DFT results

We ran r2SCAN meta-GGA on B1 calcium sulphide and found that its average volume per atom is 23.1 Å³/atom. Experimentally, CaS (Fm-3m) has a volume of 23.03 Å³/atom (diffraction).
We ran r2SCAN meta-GGA on Sr<sub>3</sub>La<sub>2</sub>O<sub>5</sub> [I4/mmm, no. 139] and found that its magnetization M is 0.00 μB/atom.
When (SF3)(BF4) [P212121] (element: S) is calculated with the Bethe-Salpeter equation for an X-ray absorption spectrum (on r2SCAN's bands), the BSE absorption cross-section at the first S K-edge peak is 1.49 Mb.
When Mg2N [R-3m] is calculated with optB86b-vdW, the average volume per atom is 15.4 Å³/atom.
When LiCaMgAlS<sub>4</sub> [Pc, no. 7] is calculated with DD-r2SCANH, the offset of the lowest direct gap above the band gap computed with DD-r²SCANH is 0.00 eV.
We ran r2SCAN meta-GGA on Lu<sub>3</sub>ZrN<sub>4</sub> [P6<sub>3</sub>/mmc, no. 194] and found that its theoretical VBM–CBM gap is 0.00 eV.
We ran GGA-PBEsol on zirconium mononitride [P6<sub>3</sub>/mmc, no. 194] and found that its resistivity of a square wire of width 8 nm at 300 K is 11.0 micro-ohm cm.
We ran r2SCAN+rVV10 on Ag<sub>6</sub>Mg<sub>7</sub>Al<sub>4</sub>Se<sub>16</sub> [I-43m, no. 217] and found that its magnetization M is 0.00 μB/atom.
When Ag3Ir5S9 [P-31m] is calculated with HSE06 hybrid DFT, the theoretical VBM–CBM gap is 1.78 eV.
When the (0001) surface of DySc2Ta3N6 [P63/mcm] is calculated with r2SCAN meta-GGA, the E<sub>surf</sub> is 2.70 J/m2.
When tricobalt boride [Cmcm, no. 63] is calculated with r2SCAN meta-GGA, the formation enthalpy is -0.10 eV atom⁻¹.
We ran r2SCAN meta-GGA on Na<sub>2</sub>BaMo<sub>2</sub>O<sub>8</sub> [C2/c, no. 15] and found that its bulk elastic modulus is 41 GPa.
We ran r2SCAN+rVV10 on PbBi3 [R3m] (no spin) and found that its formation enthalpy is 0.05 eV atom⁻¹.
We ran HSE06 hybrid DFT on diarsenic trisulfide [C2, no. 5] and found that its theoretical E<sub>g</sub>^dir is 2.27 eV. In the lab, As2S3 (phase not stated) shows a smallest direct gap of 2.9 eV (single crystal, optical absorption and reflectivity).
When CoAlO3 [R3c] is calculated with DD-r2SCANH, the offset of the lowest direct gap above the band gap computed with DD-r²SCANH is 0.00 eV.
We ran r2SCAN meta-GGA on Mn3P [I4mm] and found that its average volume per atom is 12.8 Å³/atom. Experimentally, Mn3P (I-4) has a volume of 12.13 Å³/atom (diffraction).